Computed values

r2SCAN run on ZrSi2C3 [Imm2], -1.2% (100) biaxial strain finished: volume = 11.9 Å³/atom
rigid-ion Morse (force field) run on Zn2TiGeO6 [R3] (remark: without LO-TO splitting) finished: highest zone-center phonon frequency = 854 cm-1
PBEsol run on NaLi2V3O6 [Cm], on the lattice of NaLi2Nb3O6 finished: lowest optical phonon at the zone centre (negative if imaginary) = 123.1 cm⁻¹
r2SCAN+D3(BJ) run on Y2OS2 [Cmc21] finished: formation energy = -3.02 eV/atom
r2SCAN+D3(BJ)-ATM run on Sr3CaS3O [Amm2] finished: static dielectric constant = 15.7
PBEsol run on Sn3PbTe4 [Pm-3m] finished: transverse speed of sound in a polycrystal = 2.063 km/s, elastic Debye temperature = 215.4 K
PET-OMat-S+D3(BJ) (machine-learned potential) run on P (phosphorus) [R-3m], 6 GPa (remark: without LO-TO splitting) finished: highest zone-center phonon frequency = 558 cm-1; vs experimental value: P (orthorhombic A17 black phosphorus, Cmce) at ambient pressure: highest zone-centre phonon = 467 cm⁻¹ (Raman)
PBEsol run on SbInO3 [Pnma] finished: static dielectric constant = 28.3
r2SCAN run on Mg2Cd2Se2TeS [P1] finished: static dielectric constant = 8.3
LDA run on MnPd2In [Fm-3m], at 5 GPa finished: net magnetic moment = 0.99 μB/atom
r2SCAN run on Ca2AlCoO5 [P1] (remark: not the ground state) finished: mean distance from Co to its 4 nearest neighbours = 1.873 Å
PBEsol run on HfSeH2 [R3m], fixed HfSH2 cell (remark: doubtful: two programs disagree under PBEsol) finished: calculated band gap = 0.27 eV